Crystal & Space group & System & Method & Remark & Result & experiment \\
\hline
orthorhombic CdTiRuIr & No. 44 & - & r2SCAN & - & lattice constant a 4.430 Å; lattice constant b 4.431 Å; lattice constant c 6.272 Å; density 12.23 g/cm³; mean distance to the nearest neighbour 2.714 Å; mean distance from Cd to its 8 nearest neighbours 2.714 Å & - \\
hexagonal KSrSb & No. 194 & - & r2SCAN & - & lattice constant a 5.837 Å; lattice constant c 7.200 Å; density 3.885 g/cm³; mean distance to the nearest neighbour 3.447 Å & - \\
orthorhombic gadolinium scandate & No. 62 & +3% uniaxial strain along [100] & PBEsol & - & lattice constant a 5.887 Å; lattice constant b 7.815 Å; lattice constant c 5.400 Å; density 6.690 g/cm³; mean distance to the nearest neighbour 2.118 Å; shortest distance from Sc to its first shell of neighbours 2.087 Å & GdScO3 (Pnma): a = 5.742, b = 7.926, c = 5.482 Å (diffraction, on the paper's own axes); unstrained GdScO3 (perovskite, Pnma): density 6.638 g/cm³ (from unit-cell volume) \\
Ca2LaSe3 & Immm & - & r2SCAN & - & lattice constant a 4.216 Å; lattice constant b 6.006 Å; lattice constant c 12.75 Å; density 4.689 g/cm³; mean distance to the nearest neighbour 2.960 Å & - \\
CaMgTe2 & R-3m & -2.4% biaxial strain in the (0001) plane & r2SCAN & - & lattice constant a 4.251 Å; lattice constant c 21.78 Å; density 4.670 g/cm³; mean distance to the nearest neighbour 3.011 Å; shortest distance from Te to its first shell of neighbours 2.966 Å; longest distance from Te to its first shell of neighbours 3.144 Å & - \\
trigonal Ti$_3$CN$_2$ & No. 164 & - & r2SCAN & - & lattice constant a 3.015 Å; lattice constant c 7.388 Å; density 5.242 g/cm³; mean distance to the nearest neighbour 2.120 Å & - \\
tetragonal ZrVLi & No. 129 & at 2.5 GPa & r2SCAN & - & lattice constant a 3.060 Å; lattice constant c 11.49 Å; density 4.603 g/cm³; mean distance to the nearest neighbour 2.722 Å; mean distance from the Li site to its 12 nearest neighbours 3.029 Å & - \\
tetragonal Ti$_2$Au$_2$NiCuZn$_2$ & No. 115 & - & r2SCAN & doubtful: the k-mesh, or the interpolation on it, may be too coarse & lattice constant a 4.317 Å; lattice constant c 6.241 Å & - \\
monoclinic ZrW$_2$S$_5$Se & No. 8 & - & r2SCAN+rVV10 & - & lattice constant a 13.52 Å; lattice constant b 3.338 Å; lattice constant c 8.615 Å; density 6.355 g/cm³; mean distance to the nearest neighbour 2.456 Å; β of the conventional cell 110.2 ° & - \\
tetragonal Nb$_3$Se$_2$ & No. 139 & - & rVV10 & - & lattice constant a 3.442 Å; lattice constant c 17.18 Å; density 7.126 g/cm³; mean distance to the nearest neighbour 2.754 Å & - \\
monoclinic Hf$_2$TiS$_5$Se & No. 8 & +3% uniaxial strain along [100] & r2SCAN+D3(BJ) & - & lattice constant a 13.63 Å; lattice constant b 3.579 Å; lattice constant c 8.538 Å; density 5.351 g/cm³; mean distance to the nearest neighbour 2.495 Å; shortest distance from Se to its first shell of neighbours 2.581 Å & - \\
tetragonal TiRh$_2$Zn & No. 123 & - & r2SCAN & - & lattice constant a 3.072 Å; lattice constant c 5.908 Å; density 9.502 g/cm³; mean distance to the nearest neighbour 2.624 Å & - \\
K3ScCl6 & R-3 & +2.4% uniaxial strain along [0001] & HSE06 & - & lattice constant a 7.683 Å; lattice constant c 18.52 Å; density 1.972 g/cm³; mean distance to the nearest neighbour 2.695 Å; shortest distance from Cl to its first shell of neighbours 2.502 Å; longest distance from Cl to its first shell of neighbours 2.502 Å & - \\
orthorhombic ordered Al$_{1.5}$Ga$_{0.5}$SbBi & No. 42 & -3% uniaxial strain along [010] & HSE06 & - & lattice constant a 8.851 Å; lattice constant b 8.576 Å; lattice constant c 12.69 Å; density 5.603 g/cm³; mean distance to the nearest neighbour 2.677 Å; shortest distance from Al to its first shell of neighbours 2.660 Å & - \\
tetragonal Na$_2$HgSnSe$_4$ & No. 82 & - & PBEsol & - & lattice constant a 6.732 Å; lattice constant c 10.74 Å; density 4.649 g/cm³; mean distance to the nearest neighbour 2.640 Å; mean distance from Se to its 4 nearest neighbours 2.740 Å & - \\
cubic cuprous oxide & No. 224 & +0.75% uniaxial strain along [111] & r2SCAN & - & lattice constant a 4.246 Å; density 6.207 g/cm³; mean distance to the nearest neighbour 1.839 Å; shortest distance from Cu to its first shell of neighbours 1.838 Å; longest distance from Cu to its first shell of neighbours 1.840 Å; mean transverse strain -0.358 % & unstrained Cu2O (Pn-3m): density 6.14 g/cm³ (298 K); unstrained Cu2O (cubic, Pn-3m): a = 4.27 Å (300 K) \\
hexagonal cadmium sulfide & No. 186 & at 3 GPa & PBEsol & - & lattice constant a 4.059 Å; lattice constant c 53.00 Å; density 5.075 g/cm³; mean distance to the nearest neighbour 2.485 Å; shortest distance from S to its first shell of neighbours 2.485 Å; longest distance from S to its first shell of neighbours 2.486 Å & CdS (greenockite, hexagonal, P63mc) at ambient pressure: density 4.82 g/cm³ \\
rhombohedral AlB$_4$N$_5$ & No. 160 & -0.5% biaxial strain in the (0001) plane & r2SCAN & - & lattice constant a 2.658 Å; lattice constant c 32.89 Å; density 3.471 g/cm³; mean distance to the nearest neighbour 1.569 Å; shortest distance from Al to its first shell of neighbours 1.734 Å; longest distance from Al to its first shell of neighbours 1.882 Å & - \\
Ga4AlSb5 & Imm2 & - & r2SCAN & - & lattice constant a 4.355 Å; lattice constant b 21.71 Å; lattice constant c 6.127 Å; density 5.243 g/cm³; mean distance to the nearest neighbour 2.656 Å; shortest distance from Sb to its first shell of neighbours 2.655 Å & - \\
tetragonal LaNi$_2$P$_2$ & No. 139 & - & r2SCAN & - & lattice constant a 3.991 Å; lattice constant c 9.693 Å; density 6.845 g/cm³; mean distance to the nearest neighbour 2.453 Å; shortest distance from Ni to its first shell of neighbours 2.289 Å; longest distance from Ni to its first shell of neighbours 2.289 Å & a = 4.007, c = 9.632 Å (diffraction) \\
tetragonal ordered Ga$_{0.5}$Al$_{0.5}$P & No. 115 & at 6 GPa & r2SCAN & - & lattice constant a 3.789 Å; lattice constant c 5.350 Å; density 3.430 g/cm³; mean distance to the nearest neighbour 2.319 Å; shortest distance from Ga to its first shell of neighbours 2.320 Å; longest distance from Ga to its first shell of neighbours 2.320 Å & - \\
tetragonal lithium aluminum disulfide & No. 115 & - & HSE06 & - & lattice constant a 3.683 Å; lattice constant c 5.739 Å; density 2.091 g/cm³; mean distance to the nearest neighbour 2.302 Å & - \\
rhombohedral ordered PbGe$_{0.5}$Sn$_{0.5}$ & No. 166 & - & PBEsol & - & lattice constant a 4.605 Å; lattice constant c 45.52 Å; density 7.218 g/cm³; mean distance to the nearest neighbour 2.751 Å & - \\
trigonal ZrWS$_2$Te$_2$ & No. 156 & at 2 GPa & r2SCAN+rVV10 & - & lattice constant a 3.502 Å; lattice constant c 12.89 Å; density 7.209 g/cm³; mean distance to the nearest neighbour 2.590 Å; shortest distance from S to its first shell of neighbours 2.462 Å; longest distance from S to its first shell of neighbours 2.499 Å & - \\